We ran DFT-HSE06 on Cu4FeAl5 in P4/mmm (remark: doubtful: it includes the strain energy of another functional's geometry) and found that its ΔE_f is -0.15 eV/atom. When CuCo in R-3m, No. 166 is calculated with DFT-PBEsol, the net spin moment is 0.77 μB per atom. We ran DFT-HSE06 on Nb2Mn2FeAl in Cmcm and found that its net spin moment is 0.91 μB per atom. We ran r²SCAN+D3(BJ) on C20H8N2S4 in P21/c, No. 14 (under an applied pressure of 2 GPa) and found that its volume is 10.5 Å3/atom. Experiment gives C20H8N2S4 (P21/c) at ambient pressure a volume of 11.75 Å³/atom (173 K, diffraction). We ran vdW-DF2 on CrMo4Ni in P3m1 and found that its density of states N(E) averaged over approximately E_F ± 0.2 eV is 1.139 states/eV per atom, its near-E_F spin polarization is -9.20 % and its maximum atom-resolved spin moment is 0.723 Bohr magnetons. When SiBiTe3 in R-3 is calculated with rev-vdW-DF2, the ΔE_f is -0.16 eV/atom. We ran SevenNet-0 (machine-learned potential) on D022 Pt3V in I4/mmm, No. 139 (-1% [001] uniaxial strain) and found that its total energy per atom referenced to zero strain is 0.543 meV per atom and its uniaxial stress σ (positive in tension) is -1.139 GPa. We ran HISS on C4O2S4 in P21/c (at 1.5 GPa) and found that its calculated smallest direct gap is 3.841 eV and its harmonic mean of the directional hole effective masses is 2.927 m_e. We ran rVV10 on ZrTe5 in Cmcm, No. 63 and found that its volume is 34.8 Å3/atom. When Pb4GeS2Se3 in R-3m, No. 166 is calculated with r²SCAN+SOC, the volume is 26.7 Å3/atom. We ran PET-OMat-S (machine-learned potential) on IrLiRbCl6 in P-31c, No. 163 and found that its bulk modulus K is 14 GPa. When Rh2Cu2WTi in Imm2, No. 44 is calculated with DFT-HSE06, the calculated bandgap is 0.00 eV.